Calculated properties

Crystal  Symmetry  Case  Theory  Remark  Result  experiment
As4SnS8  F-43m  at 4.5 GPa  DD-r2SCANH  -  theoretical minimum direct energy gap 1.992 eV; median energy of optical transitions 4.370 eV  -
Mg₂TeO₅  Cmcm  -  HSE06  -  theoretical minimum direct energy gap 4.150 eV; median energy of optical transitions 11.74 eV  -
GaScO₃  Pmn2₁  -  PBEsol  -  theoretical minimum direct energy gap 3.027 eV  -
C2H6Hg  P21/c  at 0.5 GPa  r2SCAN+D3(BJ)  -  theoretical minimum direct energy gap 4.595 eV  -
AlIn₂SbAs₂  Imm2  -  HSE06  -  theoretical minimum direct energy gap 0.602 eV  -
Sn₇STe₆  C2/m  -  N12-SX  -  theoretical minimum direct energy gap 0.239 eV  -
ordered GaTe₀.₃₇₅Se₀.₆₂₅  P3m1  biaxially strained by +3% in the (0001) plane  GLLB-SC  -  theoretical minimum direct energy gap 0.387 eV  -
ZrCuLa₃S₇  P6₃  biaxially strained by -2.4% in the (10-10) plane  HSE06  -  theoretical minimum direct energy gap 2.824 eV; reciprocal of the direction-averaged inverse hole effective mass 1.116 m_e; ΔE vs. the undeformed cell 7.235 meV per atom; mean biaxial stress (tension positive) -2.061 GPa  -
Zn5CdB2P2O14  P1  -  GLLB-SC  -  theoretical minimum direct energy gap 5.568 eV  -
wurtzite-stannite ZnCu₂GeSe₄  -  biaxially strained by -1.6% in the (100) plane  HSE06  -  theoretical minimum direct energy gap 1.028 eV  unstrained ZnCu2GeSe4 (I-4): band gap = 1.38 eV (powder, diffuse reflectance)
YLa₃Cd₂O₈  Amm2  -  DD-r2SCANH  -  theoretical minimum direct energy gap 2.558 eV; median energy of optical transitions 9.114 eV  -
BeCd2Se2Te  P3m1  on the lattice of BeZn2Se2Te  PBEsol+SOC  -  theoretical minimum direct energy gap 1.169 eV  -
CH₆F₆N₃As  R-3m  pressurized to 4.5 GPa  B3LYP  -  theoretical minimum direct energy gap 5.106 eV  -
scheelite-type ZrGeO₄  -  -1.5% (001) biaxial strain, out-of-plane dimension fixed  HSE06  -  theoretical minimum direct energy gap 6.263 eV; ΔE vs. the undeformed cell 9.704 meV per atom; mean biaxial stress (tension positive) -9.822 GPa  -
ordered AgZnAl₀.₅Ga₀.₅Se₃  P1  -  HISS  -  theoretical minimum direct energy gap 1.766 eV; reciprocal of the direction-averaged inverse hole effective mass 0.818 m_e  -
HfRb₄Se₄  I-42m  -  RS-DDH  -  theoretical minimum direct energy gap 4.389 eV  -
GeF4  I-43m  -  LDA (VWN)  -  theoretical minimum direct energy gap 5.906 eV  -
InPS₂Se₂  P1  -  PBEsol  -  theoretical minimum direct energy gap 1.939 eV  -
La2AlLuO6  Pm  +2% uniaxial strain along [001], other dimensions held  PBEsol  -  theoretical minimum direct energy gap 3.468 eV  -
CdSr₂H₆  P-3m1  -  HSE06  -  theoretical minimum direct energy gap 2.459 eV  -
ordered K₀.₂₅Rb₀.₇₅LiTe  I4mm  -  GLLB-SC  -  theoretical minimum direct energy gap 4.753 eV  -
beta-MoSi2  P6222  +1.6% biaxial strain in the (10-10) plane  LDA  doubtful: the gap is so narrow that the bands may be crossed or inverted  theoretical minimum direct energy gap 0.511 eV  -
C₄H₈N₁₀O₈  P-1  pressurized to 2 GPa  HSE06+D3(BJ)  doubtful: the cell isn't fully relaxed  theoretical minimum direct energy gap 3.884 eV; reciprocal of the direction-averaged inverse hole effective mass 5.861 m_e  -
WCa₃O₆  P2₁/c  -  HSE06  -  theoretical minimum direct energy gap 4.949 eV  -
Cd₇Se₃Te₄  R3m  [1-100], [0001] shear strain component = +1.2%  HSE06  -  theoretical minimum direct energy gap 1.028 eV  -
Sn₃CdS₃Se  R3m  fixed CdPb₃S₃Se cell  HSE06  -  theoretical minimum direct energy gap 1.027 eV  -
TaLaBa₂O₆  R-3  -  mBJ  doubtful: the cell's symmetry or starting geometry may have kept it from a lower structure  theoretical minimum direct energy gap 5.043 eV  -
CdZrO3  Pnma  -  PBEsol  -  theoretical minimum direct energy gap 2.562 eV  -
GeH₃BCl₅NSi  P2₁/m  pressurized to 3 GPa  HSE12  -  theoretical minimum direct energy gap 6.752 eV  -
Se₃Te₂  Cc  +3.6% (001) biaxial strain, out-of-plane dimension fixed  MGGAC  -  theoretical minimum direct energy gap 1.715 eV  Te0.4Se0.6 (alloy, P3121): band gap = 1.25 eV (film, transmittance and reflectance)
Pb3SnHgS5  R3m  -  evGW0@r2SCAN  -  theoretical minimum direct energy gap 0.690 eV  -
RbBrF₂  R-3m  fixed CsBrF₂ cell  HSE06  -  theoretical minimum direct energy gap 4.782 eV; Hill shear modulus 2.61 GPa; Hill-averaged Young's modulus 6.78 GPa; elastic stiffness coefficient c11 9.58 GPa; elastic stiffness coefficient c12 2.24 GPa; elastic stiffness coefficient c13 3.34 GPa  -